Calculations on a two-dimensional crystal of ordered SnS1.5Se0.5 in Cm (4 layers) with r²SCAN+D3(BJ)-ATM (remark: doubtful) yield an electron affinity (EA) of 5.11 eV.
Calculations on a neutral zirconium-on-niobium antisite defect (Zr_Nb) in ZrNbF6 in Fm-3m (32-atom cell) with DFT-r2SCAN yield a mean outward relaxation of the nearest neighbours around the defect of -0.022 Å and a displacement d_max of the most displaced host atom of 0.022 Å.
With DFT-HSE06, we obtain for SnGeHfSiO8 in Imm2 (remark: doubtful: it includes the strain energy of another functional's geometry) an excess enthalpy over a mechanical mixture of Imm2 SnGeSi2O8 and Imm2 SnGeHf2O8 of 40.30 meV atom⁻¹.
Calculations on the (0001) surface of corundum-type In2O3 in R-3c (4.8 Å film) with PBE+D3 yield an E_surf of 1.37 J/m^2.
With DFT-r2SCAN, we obtain for ordered Ge0.5Si0.5O2 in C222_1 a volume of 14.3 Å^3/atom.
Calculations on Al4InAs3Sb2 in Cm with PET-MAD-S 1.6 (machine-learned potential) yield a longitudinal sound velocity v_l (polycrystalline) of 4.787 km/s, a polycrystalline transverse sound velocity of 2.690 km/s and a Θ_D (elastic) of 298.8 K.
With Stillinger-Weber (force field), we obtain for Zn3STe2 in P3m1 a volume of 25.5 Å^3/atom.
Calculations on SrPbTi2O6 in I-42m with DFT-PBEsol yield a calculated E_g of 1.86 eV. Experimentally, Pb0.5Sr0.5TiO3 (alloy) has an optical gap of 3.55 eV (film).
With PET-OMat-S (machine-learned potential), we obtain for NaLiMnTa3O8 in R3m an excess enthalpy over a mechanical mixture of R3m Li2MnTa3O8 and R3m Na2MnTa3O8 of 17.16 meV atom⁻¹.
With DFT-r2SCAN, we obtain for the neutral tin vacancy (V_Sn) in NiAs-type SnCu (32-atom cell, Cu-rich) (remark: doubtful: it includes the strain energy of another functional's geometry) a defect formation energy of 1.37 eV.
With DFT-r2SCAN, we obtain for Al substituting for In in Heusler ScCu2In in Fm-3m (1 in 8) a N(E) within ~0.4 eV of E_F of 0.334 states/eV per atom.
Calculations on the neutral carbon vacancy (V_C) (next to 3 Si and 1 Sn) in GeSi2C2Sn in P3m1 (24-atom cell) with DFT-PBEsol yield a mean outward relaxation of the nearest neighbours around the defect of -0.127 Å and a displacement d_max of the most displaced host atom of 0.641 Å.
With DFT-PBE, we obtain for the (001) surface of InCl in Cmcm (11.3 Å film) an ionization energy of 5.25 eV.
Calculations on Ca6SiCO2 in Fm-3m with DFT (LDA) (remark: doubtful) yield a G_H of 57.64 GPa, an E_VRH of 137.7 GPa, a VRH Poisson's ratio of 0.195, a longitudinal sound velocity v_l (polycrystalline) of 7.356 km/s, a polycrystalline transverse sound velocity of 4.530 km/s and a Θ_D (elastic) of 562.9 K.
Calculations on InGaS2 in R3m with r²SCAN+rVV10 yield a m_e* of 0.18 m_0.
With SevenNet-0 (machine-learned potential), we obtain for BaSrZr2O6 in Pmm2 a frequency of the highest optical mode at Γ in the computed cell of 777.4 cm-1.
Calculations on MoAl5 in P6_322 with EAM (force field) yield a volume of 17.0 Å^3/atom. Measurements on MoAl5 (P6322) find a volume of 15.43 Å³/atom (diffraction).
Calculations on a two-dimensional crystal of ordered HfS0.5Se1.5 in C2/m (2 layers) with HSE06@PBE yield an electron affinity (EA) of 4.73 eV.
With LDA (VWN)+U, we obtain for a sheet of rhombohedral CrCl3 in R-3 (2 layers) a max. atomic spin moment m_s of 2.913 μ_B.
Calculations on a two-dimensional crystal of NiPS4 in C2/m (2 layers) with DFT-HSE06 (remark: doubtful: this k-mesh is coarse for a metal) yield a WF of 6.23 eV.
With PET-OMAD-S (machine-learned potential), we obtain for TaNbAsP in Imm2 (remark: without LO-TO splitting) a highest Γ-point phonon frequency of 371 cm-1.
Calculations on AgAl3(11-20) in P-6m2 (13.0 Å film) with EAM (force field) yield an E_surf of 1.08 J/m^2.
With PET-OMAD-S (machine-learned potential), we obtain for Cd2Hg2Zn4P4BrCl3 in Fmm2 a polycrystalline transverse sound velocity of 1.692 km/s and a Θ_D (elastic) of 194.0 K.
With DFT-PBEsol, we obtain for TiSiC2(11-20) in R3m (6.3 Å film) a ⟨d_NN⟩ of 1.876 Å, a separation of the film's two opposite outermost atomic planes of 4.984 Å and a separation of the closest pair of atoms of 1.810 Å.
With SCAN, we obtain for SrSn3 in Pm-3m a calculated E_g of 0.00 eV.
With DFT-PBEsol, we obtain for Li2BaCaH6 in Fm-3m a direction-averaged hole mass m_h (harmonic mean) of 0.288 m_0, a G_H of 48.76 GPa, an E_VRH of 107.8 GPa, a frequency of the highest optical mode at Γ in the computed cell of 1185 cm-1, a VRH Poisson's ratio of 0.106 and a longitudinal sound velocity v_l (polycrystalline) of 6.044 km/s.
With SevenNet-0 (machine-learned potential), we obtain for ordered Mg0.25Zn0.75S in Pmn2_1 a volume of 20.9 Å^3/atom.
Calculations on Pb2Si3C5 in C2 with PET-OMat-S (machine-learned potential) yield a lowest optical-branch frequency at the BZ center (negative for an imaginary mode) of 116.2 cm-1.
With LAK, we obtain for TlBiSe2(11-20) in R-3m (10.8 Å film) an electron affinity (EA) of 4.18 eV.
Calculations on the (010) surface of Ca2Ge2Se3Te3 in Cm (7.2 Å film) with PW91 yield an ionization energy of 4.84 eV.
With SevenNet-0 (machine-learned potential), we obtain for CoCu in P-6m2 a volume of 11.4 Å^3/atom.
With DFT-r2SCAN, we obtain for the (100) surface of La2Si3N4O3 in P-421m (11.7 Å film) an ionization energy of 4.16 eV.